We ran r²SCAN on NiRh4Si2 (space group R-3m, #166) and found that its maximum on-site magnetic moment is 0.91 Bohr magnetons, its saturation magnetisation μ_0M_s is 0.18 T, its unsigned degree of spin polarisation at EF is 12 % and its min(E_non-FM) − EFM is 26 meV per magnetic atom.
When Zr2Ir6B (space group Fm-3m, #225) is calculated with r²SCAN, the average volume per atom is 15 Å^3/atom.
We ran G0W0@r2SCAN on cubic K2LiAlF6 and found that its calculated min. direct gap (G0W0, incl. SOC) is 13.03 eV and its smallest vertical gap minus band gap by single-shot GW including spin-orbit effects is 0.00 eV.
We ran r²SCAN on a (101)-oriented LiCu2PS4 surface (space group I-42m, #121) (remark: may be polar) and found that its E_surf is 0.6 J/m^2.
We ran r²SCAN on AuScS2 (space group R-3m, #166) and found that its B0 is 71 GPa.
When MgMn8Si10O30 (space group P1) is calculated with r²SCAN, the B0 is 104 GPa.
We ran HSE on Ca2PH (space group R-3m, #166) and found that its calculated direct band gap is 2.10 eV.
When a (130)-oriented BaCaMgP2 surface (space group Cmc21, #36) is calculated with r2SCAN+rVV10, the valence band maximum below the vacuum level is 3.1 eV.
When Li2Sr3Sc2O5S2 (space group I4/mmm, #139) is calculated with r²SCAN, the ΔHf is -2.9 eV atom⁻¹.
We ran r²SCAN on AsTeSe2 (space group P1, #1) and found that its B0 is 5 GPa.
We ran r2SCAN+DMFT at 300 K with a fixed double counting on Mn2VGa (space group Fm-3m, #225) (double counting: fixed, bands: r2scan, kelvin: 300) and found that its relative DMFT spectral weight of the magnetic ions at the poorer gap edge (taken as 0 for no gap or a gap set by a wide band) is 0.00 %.
When Cu6CrO8 (space group Fm-3m, #225) is calculated with r2SCAN+U+rVV10, the B0 is 159 GPa.
Experimentally, CuCrS2 (R3m) has a volume of 16.35 Å³/atom (diffraction). We ran r²SCAN on CuCrS2 (space group R3m, #160) and found that its average volume per atom is 16 Å^3/atom.
When Na2HgGeSe4 (space group I-42m, #121) is calculated with r²SCAN, the calculated density is 5.35 g/cm^3, the formation energy with respect to competing phases is 26 meV/atom and the cohesive energy is 2.79 eV atom⁻¹.
We ran the RPA on a second structure type (on r2SCAN's orbitals) on zinc-blende GaSb (space group F-43m) and found that its RPA total energy of the NaCl-type polymorph relative to this structure is 276 meV/atom.
We ran AFQMC on cohesion (against r2SCAN) on BaAgSeF (space group P4/nmm, #129) and found that its cohesive energy correction ΔE_coh from AFQMC is -0.05 eV atom⁻¹.
When a (0001)-oriented rhombohedral In2O3 surface is calculated with r²SCAN, the E_surf is 1.4 J/m^2.
When chalcopyrite BeGeP2 is calculated with HSE, the calculated band-gap energy is 1.6 eV.
We ran r²SCAN on KAs4O6(N3) (space group P6/mmm, #191) and found that its average volume per atom is 16 Å^3/atom.
We ran HSE06 with spin-orbit coupling on tetragonal beta-Bi2O3 and found that its difference between the direct and fundamental band gaps (HSE06+SOC) is 0.00 eV and its HSE06 band gap reduction due to spin-orbit coupling is 0.14 eV.
When Cs3PSe4 (space group Pnma, #62) is calculated with r²SCAN, the average volume per atom is 38 Å^3/atom.
We ran r²SCAN on TcIr3 (space group P63/mmc, #194) and found that its ΔHf is -0.2 eV atom⁻¹.
We ran r²SCAN on the (311) surface of C15 HfW2 (space group Fd-3m) and found that its E_surf is 3.2 J/m^2.
We ran r²SCAN on TaNbC2 (space group R-3m, #166) and found that its B0 is 325 GPa.